Calculated properties

With GLLB-SC, we obtain for tetragonal KMg4PAs2 (P4/mmm, tetragonal) (external pressure of 2 GPa) a conduction-band effective mass of 0.37 mₑ.
With B1WC, we obtain for rhombohedral TiSHCl (R3m, rhombohedral) (-0.8% (0001) biaxial strain) a calculated direct band gap of 2.510 eV.
With PET-OMAD-S (machine-learned potential), we obtain for 10H-ZnS (P63mc) a volume of 19.2 Å³/atom. When ZnS (P63mc) is measured, the volume is 19.76 Å³/atom (10-layer polytype, diffraction).
With hybrid DFT (HSE06), we obtain for tetragonal CsHBr2 (I4/mcm, tetragonal) ([110]–[001] shear strain: +0.75%) a calculated bandgap of 5.66 eV.